Calculated properties

At the r2SCAN+rVV10 level, BaCr2As2 [I4/mmm, tetragonal] shows a volume of 22.2 Å3/atom.
At the r2SCAN+U+rVV10 level, Mn2OCl2 [I-4m2, tetragonal] shows a volume of 20.0 Å3/atom.
At the r2SCAN+U level, cubic perovskite TlMnCl3 [Pm-3m] shows a volume of 25.4 Å3/atom.
According to r²SCAN, NaNi2VS4 [P-42m, tetragonal] has a volume of 22.5 Å3/atom.
According to r²SCAN, Lu6VSb2 [P-62m, hexagonal] has a volume of 26.0 Å3/atom.
At the r2SCANh level, CrAs2O7 [P21] shows a volume of 13.4 Å3/atom.
At the r²SCAN level, BaAgAs [P-6m2, hexagonal] shows a volume of 28.0 Å3/atom. Measurements on BaAgAs (P63/mmc) find a volume of 27.32 Å³/atom (diffraction).
At the r2SCAN+D4 level, Li2Y2HgTeSe4 [R3m, rhombohedral] shows a volume of 26.3 Å3/atom.
According to r²SCAN, KLaMg4P4 [P2/c, monoclinic] has a volume of 23.2 Å3/atom.
At the PBE level, zirconium(IV) nitride [C2/m, monoclinic] shows a volume of 15.4 Å3/atom. In the lab, Zr3N4 (I-43d) shows a volume of 10.94 Å³/atom (diffraction).
At the r²SCAN level, LuCoSi2 [Cmcm, orthorhombic] shows a volume of 15.0 Å3/atom.
According to r²SCAN, sodium hexafluoroiridate(IV) [P-31m, trigonal] has a volume of 13.2 Å3/atom.
According to PBE, CsMn2AsS [I4mm, tetragonal] has a volume of 24.5 Å3/atom.
According to r2SCAN+rVV10, CsCr3As3 [P2_1/m, monoclinic] (non-spin-polarized) has a volume of 23.0 Å3/atom.
At the r2SCAN+rVV10 level, NaVN2 [P4/nmm, tetragonal] shows a volume of 12.5 Å3/atom.
According to r²SCAN, Hf2FeBe3 [P6_3/mmc, hexagonal] has a volume of 13.1 Å3/atom.
At the r²SCAN level, GdAg6Ge2 [I4/mmm, tetragonal] shows a volume of 18.8 Å3/atom.
According to r2SCAN+U, iron trifluoride [R32, rhombohedral] has a volume of 14.5 Å3/atom. When FeF3 (R-3c) is measured, the volume is 12.98 Å³/atom (diffraction).
At the optB86b-vdW level, Rh4SbTe7 [P3m1, trigonal] shows a volume of 24.0 Å3/atom.
According to r²SCAN, potassium metavanadate [C2/m, monoclinic] (non-spin-polarized) has a volume of 15.8 Å3/atom. Experimentally, KVO3 (Pbcm) has a volume of 15.87 Å³/atom (diffraction).
According to r²SCAN, NiSe [R3m] has a volume of 16.0 Å3/atom. Measurements on NiSe (P63/mmc) find a volume of 15.51 Å³/atom (diffraction).
According to r²SCAN, GdMgIn [P6_3/mmc, hexagonal] has a volume of 25.5 Å3/atom.
According to HSEsol, Au6TeS2 [P4_2/nnm, tetragonal] has a volume of 27.0 Å3/atom.
According to r²SCAN, W16O43Cl10 [P2, monoclinic] has a volume of 21.5 Å3/atom.